First-principles data

Task: estimate the PBEsol+D3(BJ) result for a Zn atom occupying an In lattice site (Zn$_\text{In}$) (site 1 of 5) in In$_{5}$GaP$_{6}$ (Pm, monoclinic) (1 in 10).
Answer: computed widest gap near the Fermi level 1.018 eV and computed gap between filled and empty levels 0.000 eV

Task: estimate the HSE03 result for Pb$_{2}$TiSnO$_{6}$ (Amm2, orthorhombic).
Answer: computed widest gap near the Fermi level 2.951 eV and computed gap between filled and empty levels 2.951 eV

Q: What does HSE06 hybrid DFT give for Al substituting for Co in Na2CoSnO4 (C2/m) (1 in 4) (remark: doubtful: the moment doesn't fit the electron count, so bands are partly filled on this k-mesh)?
A: The computed widest gap near the Fermi level is 1.901 eV, the computed gap between filled and empty levels is 0.000 eV, the net spin moment of the cell is 8.25 μB and the largest spin moment on one atom is 2.539 μB.

Q: What does HSE06 hybrid DFT give for ScAlN$_{2}$ (Cm, monoclinic)?
A: The computed widest gap near the Fermi level is 1.938 eV and the computed gap between filled and empty levels is 1.938 eV.

Task: estimate the optB88-vdW result for Pb$_{4}$SSe$_{2}$Te (Pmm2, orthorhombic).
Answer: computed widest gap near the Fermi level 0.534 eV and computed gap between filled and empty levels 0.534 eV

Task: estimate the GFN1-xTB (tight binding) result for a neutral C vacancy (next to 4 Si) in HfSi4C5 (I-4) (40-atom cell) (remark: doubtful).
Answer: computed widest gap near the Fermi level 0.772 eV

Q: What does HSEsol give for the neutral Te vacancy (V$_\text{Te}$) (3-fold site) in SnSb$_{2}$Te$_{4}$ (R$\bar{3}$m, rhombohedral) (28-atom cell)?
A: The computed widest gap near the Fermi level is 0.255 eV and the computed gap between filled and empty levels is 0.255 eV.

Q: What does HSE06+D3(BJ) give for N substituting for O in ThO2 (I4/mmm) (under -2% of biaxial strain in the (001) plane, 1 in 16)?
A: The computed widest gap near the Fermi level is 4.654 eV, the computed gap between filled and empty levels is 0.000 eV, the net spin moment of the cell is 1 μB and the largest spin moment on one atom is 0.659 μB.
Experimentally, undoped ThO2 (fluorite (cubic), Fm-3m) has a band gap of 5.4 eV (single crystal, spectroscopic ellipsometry).

Task: estimate the r2SCAN0 result for a vanadium atom occupying a Sn lattice site (site 1 of 3) in Sn$_{3}$Ge$_{2}$SiN$_{8}$ (Pm, monoclinic) (16.7% V) (remark: doubtful).
Answer: computed widest gap near the Fermi level 3.078 eV

Task: estimate the vdW-DF-cx result for the neutral O vacancy (V$_\text{O}$) (site 1 of 3) in CaSO$_{4}$ (Pmn2$_{1}$, orthorhombic) (24-atom cell).
Answer: computed widest gap near the Fermi level 5.436 eV and computed gap between filled and empty levels 5.436 eV

Task: estimate the GGA-PBE result for Cu$_{2}$AlGaS$_{4}$ (I$\bar{4}$, tetragonal).
Answer: computed widest gap near the Fermi level 1.095 eV and computed gap between filled and empty levels 1.095 eV

Task: estimate the WC result for Zn4SSeTe2 (Amm2).
Answer: computed widest gap near the Fermi level 0.698 eV and computed gap between filled and empty levels 0.698 eV

Task: estimate the B3LYP result for the neutral N vacancy (V$_\text{N}$) (site 2 of 4) in Ge$_{2}$SiN$_{4}$ (Cc, monoclinic) (28-atom cell) (remark: doubtful: the k-mesh, or the interpolation on it, may be too coarse).
Answer: computed widest gap near the Fermi level 1.402 eV, computed gap between filled and empty levels 0.000 eV, net spin moment of the cell 0.499 μB and largest spin moment on one atom 0.129 μB

Q: What does PBE+D3 give for the neutral Se vacancy (V$_\text{Se}$) (site 3 of 4) in Ga$_{3}$Se$_{2}$S (Cm, monoclinic) (36-atom cell)?
A: The computed widest gap near the Fermi level is 0.455 eV and the computed gap between filled and empty levels is 0.455 eV.

Q: What does GGA-PBEsol give for a Zn atom occupying a Mg lattice site (Zn$_\text{Mg}$) (site 1 of 2) in Mg$_{2}$SnSiN$_{4}$ (I$\bar{4}$, tetragonal) (1 in 8)?
A: The computed widest gap near the Fermi level is 1.957 eV and the computed gap between filled and empty levels is 1.957 eV.

Q: What does HSE06 hybrid DFT give for ScInGa$_{2}$O$_{6}$ (P$\bar{3}$m1, trigonal)?
A: The computed widest gap near the Fermi level is 3.583 eV and the computed gap between filled and empty levels is 3.583 eV.

Q: What does r2SCAN meta-GGA give for Ruddlesden–Popper Ba$_{3}$Zr$_{2}$O$_{7}$?
A: The computed widest gap near the Fermi level is 3.784 eV and the computed gap between filled and empty levels is 3.784 eV.

Q: What does HSE06@PBE give for Mo$_{2}$S$_{3}$Se (P$\bar{6}$m2, hexagonal)?
A: The computed widest gap near the Fermi level is 1.374 eV and the computed gap between filled and empty levels is 1.374 eV.
In the lab, Mo2S3Se (alloy, P63/mmc) shows an optical gap of 1.79 eV (1 layer, photoluminescence).

Q: What does r2SCAN+D3(BJ)-ATM+SOC give for a Sb atom occupying a Sn lattice site (Sb$_\text{Sn}$) in SnSi$_{3}$C$_{4}$ (P3m1, trigonal) (under -1.5% of biaxial strain in the (0001) plane (on the ordered crystal's own axes), 1 in 4)?
A: The computed widest gap near the Fermi level is 1.091 eV and the computed gap between filled and empty levels is 0.000 eV.

Q: What does HSE06@PBE give for Se substituting for Te in NiAs-type MgTe (P63/mmc) (1 in 24)?
A: The computed widest gap near the Fermi level is 1.552 eV and the computed gap between filled and empty levels is 1.552 eV.
In the lab, undoped MgTe (F-43m) shows a band gap of 3.6 eV.

Q: What does HSE03 give for the neutral S vacancy (V$_\text{S}$) (site 1 of 6) in SnPS$_{3}$ (Pc, monoclinic) (40-atom cell)?
A: The computed widest gap near the Fermi level is 2.552 eV and the computed gap between filled and empty levels is 2.552 eV.

Q: What does HSE06 hybrid DFT give for a neutral P vacancy (site 2 of 2) in MgSiP2O8 (Amm2) (24-atom cell)?
A: The computed widest gap near the Fermi level is 2.561 eV, the computed gap between filled and empty levels is 2.273 eV, the net spin moment of the cell is 3 μB and the largest spin moment on one atom is 0.540 μB.

Q: What does r2SCAN meta-GGA give for the neutral Al vacancy (V$_\text{Al}$) in Sc$_{2}$GaAlO$_{6}$ (R3, rhombohedral) (40-atom cell)?
A: The computed widest gap near the Fermi level is 3.922 eV and the computed gap between filled and empty levels is 0.576 eV.

Task: estimate the HSE06@PBE result for Ga$_{5}$AlP$_{3}$As$_{3}$ (Pm, monoclinic).
Answer: computed widest gap near the Fermi level 1.877 eV and computed gap between filled and empty levels 1.877 eV

Task: estimate the r2SCAN meta-GGA result for a P atom occupying a C lattice site (P$_\text{C}$) (site 1 of 2) in 4H-SiC (1 in 16).
Answer: computed widest gap near the Fermi level 1.185 eV and computed gap between filled and empty levels 0.000 eV
Experiment gives undoped SiC (4H, P63mc) a band gap of 3.2 eV (scanning tunnelling spectroscopy).

Task: estimate the r2SCAN meta-GGA result for the neutral Zn self-interstitial (Zn$_\text{i}$) in CaZnO$_{2}$ (P3m1, trigonal) (36-atom cell).
Answer: computed widest gap near the Fermi level 1.537 eV and computed gap between filled and empty levels 1.537 eV

Q: What does r2SCAN meta-GGA give for the neutral O vacancy (V$_\text{O}$) (site 1 of 7) in Mg$_{2}$Zn$_{5}$O$_{7}$ (R3m, rhombohedral) (42-atom cell)?
A: The computed widest gap near the Fermi level is 1.062 eV and the computed gap between filled and empty levels is 1.062 eV.

Task: estimate the GGA-PBEsol result for SnSi$_{5}$C$_{6}$ (Cm, monoclinic).
Answer: computed widest gap near the Fermi level 1.900 eV and computed gap between filled and empty levels 1.900 eV

Q: What does r2SCAN meta-GGA give for a Br atom occupying a Te lattice site (Br$_\text{Te}$) (site 5 of 5) in MgZn$_{4}$Te$_{5}$ (Cm, monoclinic) (1 in 15)?
A: The computed widest gap near the Fermi level is 1.605 eV and the computed gap between filled and empty levels is 0.000 eV.

Q: What does HSE06@PBE give for the neutral O self-interstitial (O$_\text{i}$) in Cd$_{2}$SnO$_{4}$ (Pbam, orthorhombic) (28-atom cell)?
A: The computed widest gap near the Fermi level is 1.891 eV and the computed gap between filled and empty levels is 1.891 eV.

Task: estimate the HSE06 hybrid DFT result for a Cu atom occupying a Mn lattice site (Cu$_\text{Mn}$) in H$_{2}$MnO$_{2}$ (C2/m, monoclinic) (1 in 6) (remark: doubtful).
Answer: computed widest gap near the Fermi level 1.396 eV

Task: estimate the HSE06 hybrid DFT result for Mg$_{4}$TeSe$_{3}$ (R3m, rhombohedral) (under -3% of biaxial strain in the (0001) plane (on the ordered crystal's own axes)).
Answer: computed widest gap near the Fermi level 2.189 eV and computed gap between filled and empty levels 2.189 eV